DFT results

formula; space group; lab value; functional; remark; result
Cd1 Cl1 Sb1 Se2; Pnma; -; HSE06; -; calculated min. direct gap 2.10 eV
Ca3 O12 Sn4 Sr1; Pm; -; HSE06; -; "calculated min. direct gap 4.19 eV; calculated SOC-corrected band gap 4.07 eV"
hexagonal ErInO3; -; -; HSE06; 4f levels left out; calculated min. direct gap 3.79 eV
Li2HfN2; P-3m1; -; HSE06; -; "calculated min. direct gap 3.88 eV; calculated SOC-corrected band gap 2.90 eV; mass density 7.43 g/cm3; signed distance to the hull of all other phases (positive above) -113 meV per atom"
Ag2 F7 Hf1; C2/c; -; HSE06; -; "calculated min. direct gap 0.93 eV; calculated SOC-corrected band gap 0.75 eV"
Ge1 In1 Te3; P-31m; -; HSE06+D3; -; "calculated min. direct gap 1.08 eV; mass density 6.38 g/cm3; signed distance to the hull of all other phases (positive above) -26 meV per atom"
Ag2 Ga1 In1 Se4; I-42m; AgGa0.5In0.5Se2 (alloy, I-42d): band gap = 1.4 eV (optical transmission edge); HSE06; -; calculated min. direct gap 0.81 eV
Nb2 O9 Sr4; P6_3/m; -; HSE06; -; "calculated min. direct gap 5.64 eV; calculated SOC-corrected band gap 5.53 eV; mass density 4.81 g/cm3; signed distance to the hull of all other phases (positive above) -21 meV per atom"